Computed values

compound; space group; system; functional; remark; maximum zone-center phonon frequency (no LO-TO splitting) [cm⁻¹]; experimental value
trigonal rubidium sodium zinc fluoride (RbNaZnF6); P312, #149; -; r²SCAN; "doubtful: a missing or small moment may come from starting with too little spin, or none; without LO-TO splitting"; 493; -
monoclinic Mg2Ge4S3Se3; Cm, #8; -; r²SCAN; without LO-TO splitting; 284; -
rhombohedral Zr3TaC2N2; R-3m, #166; (0001)-plane biaxial strain: -1.5%; r²SCAN; without LO-TO splitting; 660; -
rhombohedral ordered CdSe0.2Te0.8; R3m, #160; -; r²SCAN; without LO-TO splitting; 183; -
tetragonal potassium aluminum sulfide (KAlS2); I-42d, #122; -; rev-vdW-DF2; without LO-TO splitting; 441; -
ilmenite-type magnesium metagermanate; -; (10-10)-plane biaxial strain: -3%; HSE06; without LO-TO splitting; 770; unstrained MgGeO3 (R-3): highest zone-centre phonon = 719 cm⁻¹ (powder, 293 K, Raman spectroscopy)
Ba2In; I4/mcm; -; PET-MAD-S 1.6 (machine-learned potential); without LO-TO splitting; 87; -
LaGa2Ge2; I4/mmm; -; PBEsol; without LO-TO splitting; 229; -
cubic intermetallic HfZrMoAu; F-43m, #216; -; PBEsol; without LO-TO splitting; 190; -
monoclinic Au2Ga2GeO6; C2/m, #12; under 9 GPa; r²SCAN; without LO-TO splitting; 741; -
trigonal VWSi2C4; P3m1, #156; in the unit cell of HfWSi2C4; r²SCAN; without LO-TO splitting; 714; -
rhombohedral francium platinum fluoride (FrPtF6); R-3m, #166; (0001)-plane biaxial strain: +2%; r²SCAN; without LO-TO splitting; 627; -
orthorhombic strontium peroxide (SrO2); Cmcm, #63; [001] axis strained by +2.25%, remaining dimensions unchanged; r²SCAN; without LO-TO splitting; 887; unstrained SrO2 (I4/mmm): highest zone-centre phonon = 865 cm⁻¹ (powder, Raman)
orthorhombic magnesium tungstate (MgWO4); Cmcm, #63; -; r²SCAN; without LO-TO splitting; 994; "MgWO4 (wolframite, P2/c): highest zone-centre phonon = 916.8 cm⁻¹ (highest Raman-active mode (Ag); infrared modes not listed, Raman spectroscopy)"
tetragonal Cu2AlBSe4; I-4, #82; -; HSEsol; without LO-TO splitting; 583; -
rhombohedral intermetallic IrAuCu2; R3m, #160; in the unit cell of NiAuCu2; PET-OMat-S (machine-learned potential); without LO-TO splitting; 291; -
RhSn2; I4/mcm; +1% biaxial strain in the (110) plane; PBEsol; without LO-TO splitting; 224; -
rhombohedral intermetallic AgAl4; R-3m, #166; -2% uniaxial strain parallel to [11-20]; HSE06; without LO-TO splitting; 323; -
trigonal lithium indium telluride (LiInTe2); P-3m1, #164; -; PBE0+SOC; without LO-TO splitting; 239; -
LiInP; P-3m1; -; PBEsol; without LO-TO splitting; 370; -
hexagonal titanium selenide (Ti2Se); P6_3/mmc, #194; (0001)-plane biaxial strain: -3.6%; rev-vdW-DF2; without LO-TO splitting; 337; -
orthorhombic intermetallic MgTaCu2; Pmmm, #47; -; PBEsol; without LO-TO splitting; 263; -
SrPb2SnTe4; P4/mmm; -; PBEsol; without LO-TO splitting; 144; -
tetragonal Cs2SbOF5; I4mm, #107; -; PBEsol; without LO-TO splitting; 769; -
tetragonal lanthanum zinc germanide (La3Zn2Ge); P4/mmm, #123; -; PBEsol; without LO-TO splitting; 151; -
Cd4Hg2Se2TeS3; C2; -; r²SCAN; without LO-TO splitting; 268; -
monoclinic In3AlSb3As; Cm, #8; -1.5% uniaxial strain parallel to [100]; PBEsol; without LO-TO splitting; 322; -
rhombohedral Sn2Ge3Se2Te3; R3m, #160; -; PET-OMat-S (machine-learned potential); without LO-TO splitting; 185; -
tetragonal intermetallic SrMgScPt2; I-4m2, #119; -; r²SCAN; without LO-TO splitting; 304; -
tetragonal ordered Hf0.5Zr0.5O2; I-4m2, #119; -; PBEsol; without LO-TO splitting; 629; -
delta-AuSn; P6_3/mmc, #194; -0.5% uniaxial strain parallel to [0001]; r²SCAN; without LO-TO splitting; 162; -
hexagonal sodium antimonide; P6_3/mmc, #194; under 2 GPa; PBEsol; without LO-TO splitting; 213; -